tetragonal LiKH2S2 (P-4m2, #115), external pressure of 4 GPa
functional: PBE0
calculated bandgap: 4.93 eV

cubic AuLi2Ge (F-43m, #216)
functional: PET-MAD-S 1.6 (machine-learned potential)
remark: without LO-TO splitting
maximum zone-center phonon frequency (no LO-TO splitting): 380 cm-1

trigonal HgZnAsBr (P3m1, #156)
functional: PBE
mass density: 6.074 g cm⁻³
⟨dNN⟩: 2.587 angstrom
lattice parameter a: 4.253 angstrom
unit-cell edge length c: 7.343 angstrom
⟨d⟩ from the Zn site to its 4 NNs: 2.571 angstrom

tetragonal Co4SmP2 (P42/mnm, #136)
functional: PBE
formation energy: -0.71 eV atom⁻¹

4H-SiC, +2.4% shear, axes [11-20] and [1-100]
functional: PBEsol
remark: without LO-TO splitting
maximum zone-center phonon frequency (no LO-TO splitting): 906 cm-1
measured: unstrained SiC (3C (zinc blende), F-43m): highest zone-centre phonon = 797.5 cm⁻¹ (292 K, FTIR reflectance)

hexagonal BP (P-6m2, #187), +2% equibiaxial strain in (0001)
functional: GFN1-xTB (tight binding)
frequency of the lowest Γ-point optical mode (negative values denote imaginary frequencies): -239.8 cm-1

tetragonal LaLiSb2O7 (I-4m2, #119), -4.5% equibiaxial strain in (001)
functional: LDA
strain perpendicular to the (001) plane: 7.318 %

orthorhombic CuPb2O3 (Immm, #71)
functional: PBE
mean density of states in a window of roughly ±0.2 eV centred on EF: 0.150 states/eV per atom

LiInO2 (P-6m2), at 4 GPa
functional: r²SCAN
calculated bandgap: 1.09 eV
measured: LiInO2 (tetragonal, I41/amd) at ambient pressure: band gap = 4.0 eV (powder, UV-vis diffuse reflectance)

tetragonal Cu3NbTi (I4mm, #107), +1% equibiaxial strain in (001)
functional: PBEsol
mean density of states in a window of roughly ±0.2 eV centred on EF: 0.583 states/eV per atom
spin polarization near the Fermi level: 3.10 %
largest single-site spin moment (m_max): 0.168 μ_B
E_strain: 1.099 meV/atom
mean biaxial stress (tension positive): 1.455 GPa

zinc-blende InP (F-43m), +1% biaxial strain in the (001) plane
functional: SCAN
electron effective mass: 0.05 m₀
measured: unstrained InP (zincblende, F-43m): electron mass = 0.078 m_e

hexagonal HgPbSeTe (P63mc, #186)
functional: PET-OMAD-S+D3(BJ) (machine-learned potential)
V/N: 32.2 Å^3/atom